r²SCAN gives Mn<sub>2</sub>BiTe (Pmma, #51) a mean atomic volume of 24.4 A^3/atom.

optB86b-vdW gives thallium(I) oxide (Tl<sub>2</sub>O) (P-3m1, #164) a ΔH<sub>f</sub> of -0.64 eV atom⁻¹. Experimentally, Tl2O (R-3m) has a formation enthalpy of -180.8 kJ/mol.

r2SCAN+rVV10 predicts that AuIn<sub>11</sub>Si<sub>12</sub>Se<sub>36</sub> (C2, #5) has a bulk modulus of 32 GPa.

r²SCAN predicts that ScMg<sub>5</sub> (P3m1, #156) (remark: the magnetic order is undecided) has a magnetization M of 0.04 μ_B/atom.

r²SCAN predicts that the Sr<sub>4</sub>Mg<sub>3</sub>(1 1 4) surface (I4/mmm, #139) has a WF of 2.64 eV.

r²SCAN predicts that Tl2Ba2HfNb2O10 (Cmcm) has a calculated density of 7.68 g/cc, a signed distance to the hull of all other phases (positive above) of 2 meV per atom and an energy of cohesion of 6.14 eV atom⁻¹.

HSE06 gives magnesium indium telluride (MgIn<sub>2</sub>Te<sub>4</sub>) (P-42c, #112) a theoretical band gap of 1.62 eV.

PBEsol ΔSCF, scaled to measurement gives Y<sub>4</sub>Si<sub>2</sub>O<sub>7</sub>S<sub>3</sub> (I4<sub>1</sub>/amd, #141) a predicted lowest Ce³⁺ 4f → 5d excitation energy of 3.59 eV.

r2SCAN+rVV10 gives LaPt6 (R-3m) a shear modulus G of 72 GPa and a Young's modulus of elasticity of 194 GPa.

r²SCAN predicts that TaWMnSi<sub>6</sub> (I4mm, #107) has a calculated density of 8.20 g/cc, a signed distance to the hull of all other phases (positive above) of 57 meV per atom, an energy of cohesion of 5.52 eV atom⁻¹ and a total density of states (TDOS) at E<sub>F</sub> of 0.24 per eV per atom.

r²SCAN gives a neutral O vacancy in Rb2Os2O9 (P-1) a total magnetic moment change ΔM upon vacancy formation of 1.99 μB.

r2SCAN+rVV10 predicts that Ca<sub>7</sub>AgCu<sub>6</sub>O<sub>12</sub>Cl<sub>4</sub> (Amm2, #38) has a max. atomic moment of 0.37 μB, a μ_0M_s of 0.00 T and an abs(P(E<sub>F</sub>)) of 1 %.

r²SCAN gives BYNO (Ba<sub>2</sub>YNbO<sub>6</sub>) (Fm-3m, #225) a calculated density of 6.06 g/cc, a signed distance to the hull of all other phases (positive above) of -68 meV per atom and an energy of cohesion of 6.56 eV atom⁻¹. Experimentally, Ba2YNbO6 (Fm-3m) has a density of 6.11 g/cm³.

r2SCAN+rVV10, against HSE06's band edges gives a Na atom occupying a Cd lattice site (Na<sub>Cd</sub>) in Cs<sub>8</sub>Mg<sub>3</sub>Cd<sub>9</sub>Te<sub>4</sub>S<sub>12</sub> (Pc, #7) a depth of the impurity acceptor level above the top of the valence band of 0.96 eV and a depth of the defect's deepest level from the nearer band edge of 0.96 eV.

r2SCAN+rVV10 predicts that the (0 1 0) face of vanadium dioxyfluoride (VO<sub>2</sub>F) (P2<sub>1</sub>2<sub>1</sub>2<sub>1</sub>, #19) has a surface energy of 0.33 J m-2.

r²SCAN gives Zr<sub>2</sub>N<sub>2</sub>Te (P6<sub>3</sub>/mmc, #194) a mean atomic volume of 16.8 A^3/atom.

band alignment in G0W0 (on r2SCAN's bands) gives the (010) surface of BiScO4 (Cmmm) an ionisation energy of the most stable surface (G₀W₀) of 8.70 eV and a depth of the G0W0 quasiparticle conduction band edge below the vacuum level of 6.71 eV.

r²SCAN predicts that ZnTaAsO<sub>6</sub> (P312, #149) has a magnetization M of 0.00 μ_B/atom.

r2SCAN+rVV10 gives La2MgSnO6 (P21/c) a bulk modulus of 152 GPa.

r²SCAN predicts that the He interstitial (He<sub>i</sub>) in La<sub>3</sub>MoN<sub>5</sub> (I4/mcm, #140) has a single-atom helium binding energy in the host of -1.39 eV, a ΔV<sub>rel</sub>(He_i) of 34.3 Å³ and a M<sub>tot</sub>(host cell + one He atom) − M<sub>tot</sub>(host cell) of 0.00 μB.

r2SCAN+U gives ScIrMo<sub>3</sub>O<sub>12</sub> (R-3, #148) a mean atomic volume of 18.3 A^3/atom.

r²SCAN gives the (100) surface of Hf3Al (Pm-3m) a surface energy of 2.00 J m-2.

r²SCAN predicts that the BaSrScGaSnO<sub>3</sub>(1 1 1) surface (Pbcm, #57) has a surface energy of 0.68 J m-2.

r2SCAN+rVV10 predicts that GdBi<sub>18</sub>Sb<sub>5</sub>Se<sub>36</sub> (Pm, #6) has a bulk modulus of 35 GPa.